{"compound": "ZrTi3Si4", "space_group": "Pmm2", "method": "PET-OMAD-S (machine-learned potential)", "mean atomic volume [Å³/atom]": 15.1}
{"compound": "Hg3PbTe4", "space_group": "Cm", "method": "GGA-PBE", "mean atomic volume [Å³/atom]": 37.7}
{"compound": "Cd3ZnS4", "space_group": "Cm", "system": "-2.4% uniaxial strain along [100]", "method": "MACE-MPA-0 (machine-learned potential)", "mean atomic volume [Å³/atom]": 24.5}
{"compound": "IrCu", "space_group": "R-3m", "method": "GGA-PBEsol", "mean atomic volume [Å³/atom]": 12.9}
{"compound": "CdSiP2 (cadmium silicon phosphide)", "space_group": "P-4m2", "system": "under 2 GPa", "method": "MACE-MPA-0 (machine-learned potential)", "mean atomic volume [Å³/atom]": 21.6}
{"compound": "hexagonal close-packed magnesium", "system": "biaxially strained by +1% in the (0001) plane", "measured": "unstrained Mg (P63/mmc): volume = 23.24 Å³/atom (diffraction)", "method": "EAM (force field)", "mean atomic volume [Å³/atom]": 23.1}
{"compound": "Cd5S3Se2", "space_group": "R3m", "method": "GGA-PBEsol", "mean atomic volume [Å³/atom]": 26.0}
{"compound": "LiBiBr6", "space_group": "R-3", "method": "GGA-PBEsol", "mean atomic volume [Å³/atom]": 28.4}
{"compound": "MnFeNi", "space_group": "I4mm", "method": "PET-OMat-S (machine-learned potential)", "remark": "not the ground state", "mean atomic volume [Å³/atom]": 11.3}
{"compound": "KLaSn2O6", "space_group": "P4/mmm", "system": "biaxially strained by +2% in the (001) plane", "method": "SevenNet-l3i5 (machine-learned potential)", "mean atomic volume [Å³/atom]": 14.2}
{"compound": "Ge7C5", "space_group": "R3", "method": "r²SCAN", "mean atomic volume [Å³/atom]": 13.7}
{"compound": "Fe (iron)", "space_group": "I4/mmm", "system": "uniaxial strain ∥ [100]: +0.8%", "measured": "unstrained Fe (Im-3m): volume = 11.64 Å³/atom (10 K, diffraction)", "method": "MEAM (force field)", "mean atomic volume [Å³/atom]": 11.8}
{"compound": "Hf2WMo3N6", "space_group": "P3m1", "method": "PET-MAD-S 1.6 (machine-learned potential)", "mean atomic volume [Å³/atom]": 10.6}
{"compound": "TeSO6", "space_group": "R-3", "system": "under 4.5 GPa", "method": "PET-MAD-S 1.6 (machine-learned potential)", "mean atomic volume [Å³/atom]": 9.2}
{"compound": "Bi2RuScO6", "space_group": "R3", "method": "GGA-PBEsol", "mean atomic volume [Å³/atom]": 12.7}
{"compound": "W2Ni", "space_group": "Fm-3m", "method": "SevenNet-l3i5 (machine-learned potential)", "mean atomic volume [Å³/atom]": 16.0}
{"compound": "BAlAsSb", "space_group": "R3m", "system": "under 4 GPa", "method": "GGA-PBE", "mean atomic volume [Å³/atom]": 18.9}
{"compound": "Th", "space_group": "Fm-3m", "system": "started as I4/mmm", "measured": "volume = 32.86 Å³/atom (diffraction)", "method": "r²SCAN", "mean atomic volume [Å³/atom]": 32.0}
{"compound": "SiC (silicon carbide)", "space_group": "R-3m", "measured": "SiC (R3m): volume = 10.36 Å³/atom (diffraction)", "method": "rev-vdW-DF2", "mean atomic volume [Å³/atom]": 11.3}
{"compound": "SnO2", "space_group": "P3121", "measured": "SnO2 (P42/mnm): volume = 11.92 Å³/atom (diffraction)", "method": "r²SCAN", "mean atomic volume [Å³/atom]": 16.7}
{"compound": "alpha-cesium fluorosulfite", "system": "biaxially strained by -3% in the (001) plane", "method": "GGA-PBEsol", "mean atomic volume [Å³/atom]": 21.2}
{"compound": "HfZr2N3", "space_group": "I4/mmm", "method": "GGA-PBEsol", "mean atomic volume [Å³/atom]": 11.7}
{"compound": "MgCu6Zn", "space_group": "P4/mmm", "method": "CHGNet 0.3.0 (machine-learned potential)", "mean atomic volume [Å³/atom]": 12.8}
{"compound": "MnCr2Co", "space_group": "P3m1", "method": "GGA-PBEsol", "mean atomic volume [Å³/atom]": 10.7}
{"compound": "Fe7Co", "space_group": "C2/m", "system": "uniaxial strain ∥ [001]: +1.5%", "method": "MACE-MPA-0 (machine-learned potential)", "mean atomic volume [Å³/atom]": 11.9}
{"compound": "Pb2ZrHfO6", "space_group": "Fm-3m", "method": "r²SCAN", "mean atomic volume [Å³/atom]": 14.3}
{"compound": "Mo2Fe2N", "space_group": "P4/mmm", "method": "MACE-MPA-0 (machine-learned potential)", "mean atomic volume [Å³/atom]": 12.0}
{"compound": "SiO2", "space_group": "P6222", "measured": "volume = 13.23 Å³/atom (diffraction)", "method": "TPSS", "mean atomic volume [Å³/atom]": 14.0}
{"compound": "HfZrO3Te", "space_group": "Pmm2", "method": "GGA-PBEsol", "mean atomic volume [Å³/atom]": 17.8}
{"compound": "SnSi4C5", "space_group": "I-4m2", "method": "PET-OMAD-S (machine-learned potential)", "mean atomic volume [Å³/atom]": 11.3}
{"compound": "BaSrRu2O6", "space_group": "Amm2", "system": "biaxially strained by -0.5% in the (010) plane", "method": "SevenNet-l3i5 (machine-learned potential)", "mean atomic volume [Å³/atom]": 13.0}
{"compound": "CsCl-type CsAu", "space_group": "Pm-3m", "system": "-1.2% uniaxial strain along [001]", "measured": "unstrained CsAu (Pm-3m): volume = 38.60 Å³/atom (293 K, diffraction)", "method": "r2SCAN+D3(BJ)", "mean atomic volume [Å³/atom]": 37.4}